(112̄0)-oriented Zr₄InC₂S surface [#187], film thickness 6.7 Å / WC (remark: doubtful: it includes the strain energy of another functional's geometry) / surface energy 2.34 J/m2
β-GaSe [#194], Au substitutional on Ga, 1 in every 16 substituted / SCAN+rVV10 / calculated widest gap near the Fermi level 0.324 eV; vs measured: undoped GaSe (P63/mmc): band gap = 2.0 eV
ZrSn2S6 [P-31m] / mTASK / mean electron effective mass 0.56 m_e
(112̄0)-oriented Sr₂AuN surface [#160], film thickness 5.7 Å / optB88-vdW / work function 2.05 eV
CoPt3 [Pm-3m], Pd substituting for Pt, 1 in 24 / r2SCAN / lattice constant a 3.869 Å / mean distance from the doped site to its 12 nearest neighbours 2.735 Å / change in volume per atom -0.096 %
Ir2Pt [I4/mmm], (100) surface, 9.6 Å film / PET-MAD-S 1.6 (machine-learned potential) / surface energy 2.62 J/m2
Cs₂TiF₄Cl₂ [#12], S substitutional on Cl, 1 in every 8 substituted / r2SCAN0 / calculated gap between filled and empty levels 3.181 eV / net spin moment of the cell 1 μB / largest spin moment on one atom 0.682 μB
beta-PtO₂, Al substitutional on Pt, 1 in every 8 substituted / HSE06 / calculated widest gap near the Fermi level 1.637 eV / calculated gap between filled and empty levels 0.000 eV; vs measured: PtO2 (P-3m1): band gap = 1.3 eV (film, optical)
(100)-oriented ZrAl₂Si surface [#139], film thickness 3.8 Å / HSE06 / density of states within about 0.2 eV of the Fermi level 0.522 states/eV per atom
PtCoGe [#156] / r2SCAN (remark: doubtful: it relaxed to a cell whose proportions differ from the given one's by over 8%) / lowest optical phonon at the zone centre (negative if imaginary) 80.19 cm⁻¹
(110)-oriented Ti₃InAl₂ surface [#123], film thickness 8.1 Å / PBEsol / density of states within about 0.2 eV of the Fermi level 1.144 states/eV per atom
In₆GaP₅As₂ [#8], Te substitutional on As (site 1 of 2), 1 in every 6 substituted / PET-OMat-S+D3(BJ) (machine-learned potential) / substitution energy 0.07 eV
Mg₂Ag₃PdZn₂ [#69] / PBEsol / calculated band gap 0.00 eV
Ba3Se2Po [P-3m1], (10-10) surface, 16.4 Å film / r2SCAN+D3(BJ)-ATM / surface energy 0.90 J/m2
(001)-oriented YScPd surface [#62], film thickness 4.2 Å / MACE-MPA-0 (machine-learned potential) / surface energy 0.90 J/m2
(001)-oriented CaCu₄P₂ surface [#136], film thickness 7.5 Å / PBEsol / surface energy 1.24 J/m2
(100)-oriented Pd₈AuIn₂ surface [#12], film thickness 13.4 Å / HISS / density of states within about 0.2 eV of the Fermi level 0.210 states/eV per atom
TiAu4 [I4/m], (100) surface, 6.5 Å film / PET-MAD-S 1.6 (machine-learned potential) / surface energy 1.62 J/m2
In₄Se₃S [#25], Ge substitutional on In (site 4 of 4), 1 in every 16 substituted / HSE06+D3(BJ) (remark: doubtful) / calculated widest gap near the Fermi level 0.288 eV / net spin moment of the cell 0.500 μB / largest spin moment on one atom 0.079 μB
TaMoC₂ [#174], neutral vacancy on the Mo sublattice (3-fold site), 36-atom cell, chemical potentials of the pure elements / MACE-MPA-0 (machine-learned potential) / formation energy 2.59 eV
RbTiSe₂, (001) thin film, ca. 8 Å thick, in the ordered crystal's own setting, outermost Se sites occupied by S / HISS / largest spin moment on one atom 0.804 μB
Li2ZnGeO4 [Pmn21] / r2SCAN+rVV10 / hole mass (harmonic mean over directions) 1.373 m_e
CaN₆ [#70], As substitutional on N (2-fold site), 1 in every 36 substituted / HSE06 / calculated widest gap near the Fermi level 3.580 eV / calculated gap between filled and empty levels 3.580 eV
Ba2RhAuN [P4/mmm] / LAK / volume 26.5 Å³/atom
In₇GaAs₇Sb [#8], Zn substitutional on In (site 1 of 5), 1 in every 14 substituted / r2SCAN / lattice constant a 12.20 Å / lattice constant b 8.535 Å / lattice constant c 8.613 Å / mean distance from the doped site to its 4 nearest neighbours 2.518 Å / change in volume per atom -1.605 %
ScZr₉In₂ [#123], Mg substitutional on In, 1 in every 8 substituted / HSE06 (remark: doubtful: it includes the strain energy of another functional's geometry) / substitution energy 1.28 eV
Mg6PtIn2 [P31m], Ga substituting for In, 1 in 12 / HSE06 / density of states within about 0.4 eV of the Fermi level 0.313 states/eV per atom
Fe3PtPd2 [Cmmm] / PBEsol / density of states within about 0.4 eV of the Fermi level 0.759 states/eV per atom / spin polarisation near the Fermi level -45.72 % / largest spin moment on one atom 2.951 μB
Pt₁₃Ag₃ [#38], Zn substitutional on Ag (next to 1 Ag and 11 Pt), 1 in every 6 substituted / HISS / density of states within about 0.4 eV of the Fermi level 0.741 states/eV per atom
(100)-oriented TiCo₂NiSi₂ surface [#31], film thickness 3.6 Å / HSE06 / calculated band gap 0.40 eV
LaPdAuSn₂ [#129] / HSE06 / density of states within about 0.2 eV of the Fermi level 0.328 states/eV per atom
ScSe2 [P-1], sheet, 1 layer / HISS+SOC / calculated smallest direct gap 3.324 eV / hole mass (harmonic mean over directions) 1.199 m_e